Computed values

Formula	Space group	Case	measured	Method	Remark	Result
ordered Cd0.5Zn0.5S	P3m1, trigonal	+3% uniaxial deformation along [11-20], cell otherwise fixed	-	PBE	-	hole conductivity effective mass (directional harmonic mean) 0.384 m_e; strain-induced change in total energy 4.753 meV per atom; σ (uniaxial, tension positive) 2.460 GPa
HfSi5N8	I-4, tetragonal	-	-	GFN1-xTB (tight binding)	doubtful	hole conductivity effective mass (directional harmonic mean) 3.436 m_e
Bi2Te3	R-3m, rhombohedral	-	hole mass 0.2 m_e (300 K), shear modulus 18 GPa (polycrystal, 300 K, resonant ultrasound), Young's modulus 32.4 GPa (single crystal, bulk, nanoindentation), C11 68.5 GPa (280 K, ultrasound), C12 21.77 GPa (single crystal, 300 K)	r²SCAN+D4	-	hole conductivity effective mass (directional harmonic mean) 0.191 m_e; G_VRH 17.43 GPa; aggregate Young's modulus Y (VRH) 43.22 GPa; C11 68.66 GPa; C12 18.36 GPa
ordered Sn0.25Ge0.75Se	Pm, monoclinic	[010]–[001] shear strain: +2.25%	-	LDA	-	hole conductivity effective mass (directional harmonic mean) 0.348 m_e; strain-induced change in total energy 0.491 meV per atom; shear component of the stress tensor 0.308 GPa
CaAl2HfO6	Imm2, orthorhombic	-	-	PW91	-	hole conductivity effective mass (directional harmonic mean) 1.171 m_e
Pb2SbTaO6	Amm2	-	-	PBEsol	-	hole conductivity effective mass (directional harmonic mean) 0.482 m_e
BaPb2Sn3O9	P4/mmm, tetragonal	-	-	PBE	doubtful	hole conductivity effective mass (directional harmonic mean) 1.341 m_e
B2 KI	-	-	-	GLLB-SC	-	hole conductivity effective mass (directional harmonic mean) 0.926 m_e
LuPb2SbO6	P4/mmm	-	-	r2SCAN	doubtful	hole conductivity effective mass (directional harmonic mean) 0.863 m_e
KLaHfO4	P4/nmm, tetragonal	-	-	revPBE	doubtful	hole conductivity effective mass (directional harmonic mean) 6.223 m_e
MgCd2Se2Te	P3m1	-	-	GLLB-SC	-	hole conductivity effective mass (directional harmonic mean) 0.390 m_e
demicheleite-(Br) (BiSBr)	Pnma, orthorhombic	[010] axis strained uniaxially by +0.75%	-	PBE+D3(BJ)	-	hole conductivity effective mass (directional harmonic mean) 0.735 m_e; strain-induced change in total energy 0.212 meV per atom; σ (uniaxial, tension positive) 0.343 GPa